Ag2ZnSnS4 [I-42m] (+1.6% biaxial strain in the (100) plane) was studied in PET-OMAD-S (machine-learned potential), where its volume per atom equals 22 Å3/atom. Within LDA, tetragonal ordered ZnS0.8Te0.2 [I-4m2] ((001) in-plane biaxial strain of -4.5%) is found to have a volume per atom of 19 Å3/atom. Within PBEsol, MgCd2ZnO4 [Pm] (+3% uniaxial strain along [001]) is found to have a volume per atom of 14 Å3/atom. Experiment gives unstrained GeO2 (P42/mnm) a volume of 9.23 Å³/atom (diffraction). rutile GeO2 ((100) in-plane biaxial strain of +2%) was studied in PBEsol, where its volume per atom equals 10 Å3/atom. Within SevenNet-0 (machine-learned potential), Ag2Cu2Al [I4mm] (-0.8% biaxial strain in the (001) plane) is found to have a volume per atom of 15 Å3/atom. Within r2SCAN, orthorhombic Sr4ZrTi3O12 [Pmmm] ((010) in-plane biaxial strain of -0.5%) is found to have a volume per atom of 12 Å3/atom. Within PBE+D3(BJ), monoclinic TaNb2Se6 [C2/m] ((001) in-plane biaxial strain of -3%) is found to have a volume per atom of 20 Å3/atom. rhombohedral CdZnSeTe [R3m] (+1% [1-100] uniaxial strain) was studied in PBEsol, where its volume per atom equals 28 Å3/atom. orthorhombic PtNi5 [Cmmm] was studied in MACE-MPA-0 (machine-learned potential), where its volume per atom equals 12 Å3/atom. Within MACE-MPA-0 (machine-learned potential), trigonal Te2MoO9 [P-3m1] is found to have a volume per atom of 14 Å3/atom. Within PBEsol, Ti3NbSi2Ge2 [Pmmm] (at 8 GPa) is found to have a volume per atom of 14 Å3/atom. tetragonal ordered Hf0.5Ti0.5O2 [P-4m2] was studied in r2SCAN, where its volume per atom equals 10 Å3/atom. Within SevenNet-0 (machine-learned potential), tetragonal Fe2Co3Pt7Cu2 [P4mm] is found to have a volume per atom of 14 Å3/atom. Measurements on ZnS (F-43m) find a volume of 20.51 Å³/atom (diffraction). Within Stillinger-Weber (force field), zinc-blende ZnS is found to have a volume per atom of 20 Å3/atom. trigonal ordered ZnS0.5Se0.5 [P3m1] ((0001) in-plane biaxial strain of -1%) was studied in Stillinger-Weber (force field), where its volume per atom equals 21 Å3/atom. As measured, Li2AgIn (F-43m) has a volume of 17.74 Å³/atom (diffraction). Within r2SCAN, cubic Li2AgIn [F-43m] is found to have a volume per atom of 18 Å3/atom.